DFT results

r2SCAN+U predicts that Zn2MnP2O8 [P21/c] has a Neel temperature of 4.4 K, a mean field temperature of 6.3 K, a Curie Weiss temperature of -7.0 K, a magnon bandwidth of 0.69 meV, a fastest magnon speed of 0.45 km/s and a slowest magnon speed of 0.16 km/s.
r²SCAN predicts that RuPO4 [Cmcm] has a Neel temperature of 17 K, a mean field temperature of 33 K, a Curie Weiss temperature of -14 K, a magnon bandwidth of 22 meV, a fastest magnon speed of 5.9 km/s and a slowest magnon speed of 2.2 km/s.
Experiment gives Cu2FeGeS4 (I-42m) a Néel temperature of 12 K (for Fe, of the Fe moments, though another report gives 17 K). r²SCAN gives Cu2FeGeS4 [Pmn21] a Neel temperature of 21 K, a mean field temperature of 31 K, a Curie Weiss temperature of -41 K, a magnon bandwidth of 5.1 meV and a fastest magnon speed of 3.4 km/s.
r2SCAN+U gives Nb2Co2O7 [C2/m] a Neel temperature of 12 K, a mean field temperature of 23 K, a Curie Weiss temperature of -23 K, a magnon bandwidth of 4.8 meV, a fastest magnon speed of 2.0 km/s and a slowest magnon speed of 0.59 km/s.
r²SCAN gives Ga2Ni3V [P4/mmm] a Neel temperature of 124 K, a mean field temperature of 208 K and a magnon bandwidth of 119 meV.
r2SCAN+U predicts that Sr3CrSn2O9 [C2/m] has a Neel temperature of 2.4 K, a mean field temperature of 6.9 K, a Curie Weiss temperature of -8.3 K, a magnon bandwidth of 2.1 meV and a fastest magnon speed of 1.5 km/s.
r2SCAN+U gives CrPtSbO6 [P42nm] a Neel temperature of 5.6 K, a mean field temperature of 8.9 K, a Curie Weiss temperature of -11 K, a magnon bandwidth of 2.1 meV, a fastest magnon speed of 0.73 km/s and a slowest magnon speed of 0.54 km/s.
r²SCAN predicts that Gd4Ca3O9 [R3] has a Neel temperature of 3.0 K, a mean field temperature of 4.4 K, a Curie Weiss temperature of -2.7 K, a magnon bandwidth of 0.49 meV, a fastest magnon speed of 0.083 km/s and a slowest magnon speed of 0.07 km/s.
r²SCAN predicts that BaAg(CO3)2 [C2/c] has a Neel temperature of 30 K, a mean field temperature of 43 K, a Curie Weiss temperature of -18 K, a magnon bandwidth of 29 meV, a fastest magnon speed of 12 km/s and a slowest magnon speed of 4.0 km/s.
r²SCAN gives VZr5Sb2 [I4/mcm] (remark: With all its spins parallel, the crystal lies 8.3 meV per spin above this order in r2SCAN, which is far less than in the model. So its spins don't follow the model, and none of these values can be relied on) a Neel temperature of 86 K, a mean field temperature of 257 K, a Curie Weiss temperature of -168 K and a magnon bandwidth of 141 meV.
In the lab, VRbF3 (Pm-3m) shows a Néel temperature of 130 K (cubic perovskite) and a Curie-Weiss temperature of -190 K (cubic perovskite, magnetic susceptibility). r2SCAN+U gives cubic perovskite VRbF3 a Neel temperature of 90 K, a mean field temperature of 124 K, a Curie Weiss temperature of -126 K, a magnon bandwidth of 21 meV and a fastest magnon speed of 7.8 km/s.
r²SCAN predicts that Cr5Al [Cmmm] (remark: may be wrong, to judge by measurements) has a Neel temperature of 3260 K, a mean field temperature of 4490 K, a Curie Weiss temperature of -5080 K, a magnon bandwidth of 951 meV and a fastest magnon speed of 190 km/s.